{"compound": "InTlP2", "space_group": "R3m", "system": "(11-20) in-plane biaxial strain of +2%", "method": "MACE-MPA-0+D3(BJ) (machine-learned potential)", "remark": "without LO-TO splitting", "highest phonon wavenumber at q = 0 (without LO–TO splitting) [1/cm]": 312}
{"compound": "PbAlAg6", "space_group": "Pmm2", "method": "MACE-MPA-0 (machine-learned potential)", "min. optical phonon freq. at Γ (imag. as negative) [1/cm]": 38.18}
{"compound": "AlPtCo", "space_group": "F-43m", "method": "LAK", "V/N [A^3/atom]": 16.7}
{"compound": "Cd2RhW", "space_group": "Fm-3m", "method": "MACE-MPA-0 (machine-learned potential)", "min. optical phonon freq. at Γ (imag. as negative) [1/cm]": 48.12}
{"compound": "EuSiN2", "space_group": "P3m1", "method": "SCAN", "net magnetization [μ_B/atom]": 1.75}
{"compound": "L10 FePt", "space_group": "P4/mmm", "system": "P = 3 GPa", "method": "GGA-PBEsol", "density of electronic states g(E) within roughly 0.4 eV on either side of the Fermi level [states/eV per atom]": 1.141, "highest spin magnetic moment among all atomic sites [μB]": 2.879, "expt.": "FePt (P4/mmm): ordered moment = 2.8 μB (for Fe, by neutron diffraction, on a bulk sample)"}
{"compound": "rutile NbO2", "method": "DFT-LDA", "V/N [A^3/atom]": 11.4, "expt.": "NbO2 (I41/a): volume = 11.59 Å³/atom (diffraction)"}
{"compound": "Zn4SSe2Te", "space_group": "P3m1", "method": "PET-OMAD-S (machine-learned potential)", "elastic stiffness constant C44 [GPa]": 21.72, "ν (Hill average)": 0.309, "longitudinal wave speed c_L in a polycrystal [km/s]": 4.262, "speed of sound (shear waves, polycrystal) [km/s]": 2.241, "Debye temperature from elastic wave velocities [K]": 262.6}
{"compound": "α-SnS", "space_group": "Pnma", "system": "(100) in-plane biaxial strain of +2.4%", "method": "rVV10", "calculated bandgap energy [eV]": 1.11, "expt.": "unstrained SnS (orthorhombic, Pnma): band gap = 1.1 eV (approximate)"}
{"compound": "In4PAs2Sb", "space_group": "R3m", "method": "r²SCAN", "calculated bandgap energy [eV]": 0.00}
{"compound": "Ti2ZrHfO8", "space_group": "P422", "system": "uniaxial [110] strain of -3%", "method": "SCAN", "calculated min. direct gap [eV]": 3.336}
{"compound": "SnSe", "system": "sheet, on the lattice of GeSe", "method": "GGA-PBEsol", "EA [eV]": 3.22}
{"compound": "Mg3H4O5", "space_group": "P-3m1", "system": "+2% uniaxial strain along [1-100]", "method": "r2SCAN+D3(BJ)", "hole effective mass (harmonic mean over directions) [m₀]": 1.333, "strain-induced change in total energy [meV atom⁻¹]": 1.629, "axial stress under uniaxial loading (tensile positive) [GPa]": 3.630}
{"compound": "Mo2W", "space_group": "C2/m", "method": "GGA-PBEsol", "V/N [A^3/atom]": 15.5}
{"compound": "WSnO5", "space_group": "Cc", "system": "P = 4 GPa", "method": "HSE06@PBE", "calculated min. direct gap [eV]": 3.457}
{"compound": "Hf3Co3Ge2Si", "space_group": "P-6", "method": "SevenNet-0 (machine-learned potential)", "E_form [eV atom⁻¹]": -0.71}
{"compound": "Co11Ru", "space_group": "Pmm2", "system": "-3% (001) biaxial strain, out-of-plane dimension fixed", "method": "r²SCAN", "net magnetization [μ_B/atom]": 1.61}
{"compound": "As3Sb", "space_group": "Pm", "method": "DFT-LDA", "V/N [A^3/atom]": 22.9}
{"compound": "HgCdSSe", "space_group": "R3m", "system": "(0001) in-plane biaxial strain of -3%", "method": "Stillinger-Weber (force field)", "V/N [A^3/atom]": 25.4}
{"compound": "In3Lu", "space_group": "Pm-3m", "method": "revPBE", "E_form [eV atom⁻¹]": -0.29}
{"compound": "VTiHfN3", "space_group": "P-3m1", "system": "P-3m1 chemical order, 33% hetero-pairs", "method": "r²SCAN", "E_form [eV atom⁻¹]": -1.69}
{"compound": "HgCd2S2Se", "space_group": "P3m1", "system": "(0001) in-plane biaxial strain of +1.6%", "method": "Stillinger-Weber (force field)", "strain-induced change in total energy [meV atom⁻¹]": 4.998, "average in-plane stress (tensile positive) [GPa]": 1.880}
{"compound": "Co2Ni2Cu", "space_group": "R-3m", "system": "+1.5% biaxial strain in the (0001) plane", "method": "GGA-PBEsol", "density of electronic states g(E) within roughly 0.2 eV on either side of the Fermi level [states/eV per atom]": 1.130, "near-E_F spin polarization [%]": -70.66, "highest spin magnetic moment among all atomic sites [μB]": 1.654, "strain-induced change in total energy [meV atom⁻¹]": 6.803, "average in-plane stress (tensile positive) [GPa]": 6.524}
{"compound": "TiSiO4", "space_group": "P-6m2", "system": "uniaxial [1-100] strain of +3%", "method": "r²SCAN", "strain-induced change in total energy [meV atom⁻¹]": 4.737, "axial stress under uniaxial loading (tensile positive) [GPa]": 2.566}
{"compound": "Sn4Ge2HfSiO16", "space_group": "Fmmm", "method": "PBE0@PBE", "calculated min. direct gap [eV]": 3.979}
{"compound": "RuNb", "space_group": "P63/mmc", "method": "GGA-PBEsol", "crystal density [g/cm3]": 9.328, "mean distance to the closest neighbouring atom [Å]": 2.597, "unit-cell parameter a [Å]": 3.840, "length of lattice vector c [Å]": 5.407, "average nearest-neighbor distance at the 8-coordinate Ru site [Å]": 2.623}
{"compound": "Ti3NbO8", "space_group": "C222", "method": "SevenNet-l3i5 (machine-learned potential)", "min. optical phonon freq. at Γ (imag. as negative) [1/cm]": 88.60}
{"compound": "ZnSiN2", "space_group": "R3m", "method": "GGA-PBEsol", "electron effective mass [m₀]": 0.23}
{"compound": "SnSeS", "system": "two-dimensional crystal, +1.5% in-plane biaxial strain", "method": "GGA-PBEsol", "ionization energy [eV]": 6.41}
{"compound": "InBAsSb", "space_group": "Pm", "method": "r²SCAN", "V/N [A^3/atom]": 22.9}
{"compound": "Pb2SbNbO6", "space_group": "Amm2", "method": "GGA-PBEsol", "hole effective mass (harmonic mean over directions) [m₀]": 0.899}
{"compound": "Cu", "space_group": "Fm-3m", "method": "PET-OMat-S (machine-learned potential)", "V/N [A^3/atom]": 11.8, "expt.": "volume = 11.79 Å³/atom (293 K, diffraction)"}